First-principles data

[PBEsol] three-coordinated fluorine in 2-nm-thick HfO2 on top of 1.07-nm-thick SiO2 with a dipole potential step of +0.4 V: equivalent oxide thickness = 1.52 nm
[r2SCAN] TbScNi2Sb2 [P-4m2]: volume = 20.0 Å³ per atom
[r2SCAN+rVV10] ordered Rb0.25K0.75O [No. 5]: formation energy = -1.21 eV per atom
[r2SCAN] Heusler Ru2TaGa [No. 225]: density = 12.93 g/cm³, cohesive energy = 6.50 eV/atom, states at Fermi level = 0.02 per eV per atom
[PBEsol] In displaced from its lattice site in InAs at −2.3% strain: pair's relaxation volume = -18.1 Å³
[band alignment (HSE06, as a correction to r2SCAN)] CoAuO2 [No. 194], (10-10) surface, against: TiO2: barrier for electrons from rutile TiO2 by HSE06 = 0.70 eV, barrier for holes from rutile TiO2 by HSE06 = -2.62 eV, limiting barrier from rutile TiO2 by HSE06 = -2.62 eV
[PBE] Pd3Tl [No. 139]: formation energy = -0.20 eV per atom
[r2SCAN, with faces that a learned potential relaxed and DFT didn't] Ba3ErRhO6 [R-3c]: formation energy of a 5 nm particle, from slabs that a learned potential relaxed and DFT didn't = -2.634 eV per atom
[our DFT code (PBEsol)] GaAs: GaAs with 2 N and 1 H added, and 2 As and 1 Ga removed, in charge state −2, structure 67b089: energy from the start = 0.00 eV
[r2SCAN] ThZnPN [No. 166]: volume = 18.2 Å³ per atom
[r2SCAN] AuZr3N2 [Cmcm], (150) surface: work function = 3.11 eV
[PBEsol] IrB3S3 [No. 8], compare: mixture: band gap in PBEsol = 2.16 eV
[HSE06] AgAl5S8 [C2]: calculated band gap = 2.94 eV
[r2SCAN] Sc2Ni2SnSb [P-4m2]: net magnetic moment = 0.00 μB per atom
[HSE06] TlYS2 [No. 166]: calculated band gap = 2.05 eV
[VASP (PBE, half hole)] F–Si(NH)–Si–Br dimers: Si 2p shift of the right atom = 0.56 eV
[r2SCAN] GaAlO3 [No. 148]: binding energy of a hydrogen-like donor = 43.52 meV, orbital radius of a hydrogen-like donor = 13.9 Å, static permittivity that screens a point charge = 11.8
[r2SCAN] NbAsSe2 [No. 166]: density = 5.61 g/cm³, energy above competing phases = -1 meV/atom, cohesive energy = 4.35 eV/atom, states at Fermi level = 0.35 per eV per atom
[r2SCAN] Be2ThN2 [No. 164], (11-22) surface: work function = 2.68 eV
[r2SCAN] LiCo2Ge [Fm-3m]: volume = 10.8 Å³ per atom [measured: volume = 11.41 Å³/atom (diffraction)]
[r2SCAN] Pa2NiIn4Sb2 [No. 139]: net magnetic moment = 0.00 μB per atom
[PBE] CsCaAl6Ge2 [No. 123], (001) surface, another cut: surface energy = 0.44 J/m²
[VASP (PBEsol)] WS2, doped with 10^20.7 cm⁻³ Nb, grown at 1100 °C with anion share 0.5 (remark: in holes, at the solubility limit): log10 of the doping limit per cm³ = 20.76
[VASP (LDA)] Tl displaced from its lattice site in AlAs at −1.6% strain: displacement threshold = 12.6 eV, least electron energy that displaces = 698 keV, energy of the Frenkel pair = 5.81 eV, pair's relaxation volume = -6.50 Å³
[our DFT code (PBEsol)] Si: silicon with 1 Cu, 1 Si and 2 H added, in charge state +1, structure 6ae9c5: energy from the start = -0.77 eV
[HSE06+D3] Pb2HfO6 [No. 60]: formation energy = -1.75 eV per atom
[r2SCAN] DyGa3Te4 [P2/m] (remark: 4f moments left out): net magnetic moment = 0.00 μB per atom
[r2SCAN] La2Al12H [No. 38], no spin: formation energy = -0.20 eV per atom
[VASP (PBEsol with hybrid band edges)] GaSb grown in a hydrogen ambient (10^−1 bar, 700 °C, anion share 1) with Zn at a doping level of 10^19.9 cm⁻³ and given a post-growth anneal at 400 °C: log10 of the holes per cm³ = 19.90, acceptor level = 0.0107 eV, log10 of the solubility per cm³ = 20.52, supersaturation = -0.361 eV
[r2SCAN+rVV10] Sn2TeO7 [No. 2]: formation energy = -1.53 eV per atom
[r2SCAN+rVV10] Ce2H(NH2)N2 [Pm], (010) surface: surface energy = 1.05 J/m²
[r2SCAN+rVV10] Y3SnC [No. 221], (310) surface: surface energy = 1.48 J/m²